Computed values

ZnBeSi₂O₆ (C222, no. 21) was studied in DFT-r2SCAN, where its D_calc equals 3.60 g/cm³, its decomposition energy (negative if stable) equals 111 meV per atom and its cohesive energy of the solid equals 5.81 eV/atom. BiTe₂Se (Cmcm, no. 63) was studied in r2SCAN+rVV10, where its ΔHf equals -0.12 eV/atom. Within r2SCAN+rVV10, CsAgBr₂ (Cmcm, no. 63) is found to have a volume of 33.0 A^3/atom. Experimentally, it has a volume of 33.86 Å³/atom (diffraction). SnI₂ (P3̄m1, no. 164) was studied in r2SCAN+rVV10, where its DOS effective mass of electrons mde equals 0.42 m₀, its electron effective mass in the lightest direction equals 0.26 m₀, its maximum directional electron effective mass equals 1.34 m₀, its energy of the next band above the CBM at the same k-point, relative to the CBM equals 0.76 eV, its hole density-of-states effective mass equals 1.03 m₀ and its hole effective mass in the lightest direction equals 0.60 m₀. Within a calculation of effective masses (r2SCAN on HSE06's structure, without spin-orbit coupling), Mg₄P₂Te (I4̄m2, no. 119) is found to have a hole effective mass in the lightest direction of 0.72 m₀, a maximum eigenvalue of the hole effective-mass tensor of 1.40 m₀, an energy separation to the next band at the valence band maximum of 0.00 eV, a smallest vertical gap to the next band up among states near the conduction band edge of 0.15 eV and a smallest energy separation to the next band among states near the valence band maximum of 0.00 eV. Within G0W0@r2SCAN, cubic perovskite LiSrH₃ is found to have a calculated difference between the direct and fundamental G0W0 band gaps without excitonic effects of 1.20 eV. Within r2SCAN, with a core hole, LaGaSb2 (C2221) (element: Sb) is found to have a mean Sb 3d5/2 BE (with core hole) of 527.04 eV and a ΔEB of Sb 3d5/2 (max − min over sites) of 0.54 eV. YAcSe₃ (Pnma, no. 62) was studied in DFT-r2SCAN, where its D_calc equals 6.15 g/cm³ and its cohesive energy of the solid equals 5.35 eV/atom. Within DFT-HSE06, BAsO₃ (P2₁3, no. 198) is found to have a calculated band gap Eg of 6.38 eV. Within DFT-r2SCAN, ScCuBeP2 (P3m1) is found to have a ΔHf of -0.85 eV/atom. MgIn₂ (Cmmm, no. 65) was studied in DFT-r2SCAN, where its calculated band gap Eg equals 0.00 eV. KAsH₂ (C2, no. 5) was studied in r2SCAN+rVV10, where its calculated smallest direct band-gap energy Eg,dir equals 2.61 eV.